Simulation summary

tantalum diarsenide (space group C2/m, no. 12), biaxially strained by +2% in the (001) plane; r²SCAN; volume 18.6 Å³ per atom
Ti6MoCu (space group Cmmm); EAM (force field); energy relative to the I4/mmm order -24.91 meV/atom
Co2 Cu1 Ir2 Pt1 Si6 (space group Pm, no. 6); r²SCAN (remark: doubtful: the cells may differ in a second way, such as a distortion that only some of them made, so their differences needn't come from the stated change); density of states within about 0.4 eV of the Fermi level 0.339 states/eV per atom
TiCoGe (space group P-62m), +1.6% uniaxial strain along [0001]; GGA-PBEsol; net moment 0.00 μB per atom
Be2 Hg2 Te5 Zn1 (space group I-4m2, no. 119); MACE-MPA-0 (machine-learned potential); elastic constant C44 23.30 GPa; Poisson's ratio (Hill average) 0.320; longitudinal speed of sound in a polycrystal 3.376 km/s; transverse speed of sound in a polycrystal 1.739 km/s; elastic Debye temperature 187.9 K
Ge1 O8 Pb1 S2 (space group R-3m, no. 166), keeping the BaGeS2O8 lattice; r²SCAN0; theoretical smallest direct gap 5.456 eV
In5 Li1 S4 Se4 (space group P-42m, no. 111), uniaxial strain ∥ [110]: +2%; GGA-PBEsol; volume 26.1 Å³ per atom
ordered CdW0.5Mo0.5N2 (space group P-6m2, no. 187); PET-OMat-S (machine-learned potential); volume 11.5 Å³ per atom
Zr3GeP (space group Cmcm); GGA-PBEsol; bulk modulus 121 GPa
Po1 Se2 (space group R-3m, no. 166); HSE; theoretical band gap 0.83 eV
As1 La1 Pt1 (space group I41md, no. 109); PBEsol+SOC; density of states within about 0.2 eV of the Fermi level 0.495 states/eV per atom
Cu2 Ga5 Ti1 (space group I4/mmm, no. 139); r²SCAN; energy of formation -0.18 eV per atom
rhombohedral LaAlO3 (space group R-3c); GGA-PBEsol; theoretical smallest direct gap 3.992 eV [expt.: band gap 5.6 eV (single crystal, optical measurement)]
Ga4SbAs3 (space group P63mc); GW (G0W0 from r²SCAN); theoretical band gap 0.98 eV [expt.: GaAs0.75Sb0.25 (alloy, F-43m): band gap 1.08 eV (film, 300 K, photoemission)]
Fe1 Ir3 Nb4 (space group I4/mmm, no. 139); SevenNet-0 (machine-learned potential) (remark: without LO-TO splitting); top optical phonon 178 cm⁻¹
Pd2 V1 (space group Immm, no. 71), biaxially strained by -2% in the (010) plane; r²SCAN; lattice constant a 2.666 Å; lattice constant b 3.874 Å; lattice constant c 8.090 Å; density 10.49 g/cm³; mean distance to the nearest neighbour 2.661 Å; shortest distance from Pd to its first shell of neighbours 2.659 Å [expt.: Pd2 V1 (Immm): a = 2.75, b = 3.751, c = 8.25 Å (diffraction, on the paper's own axes)]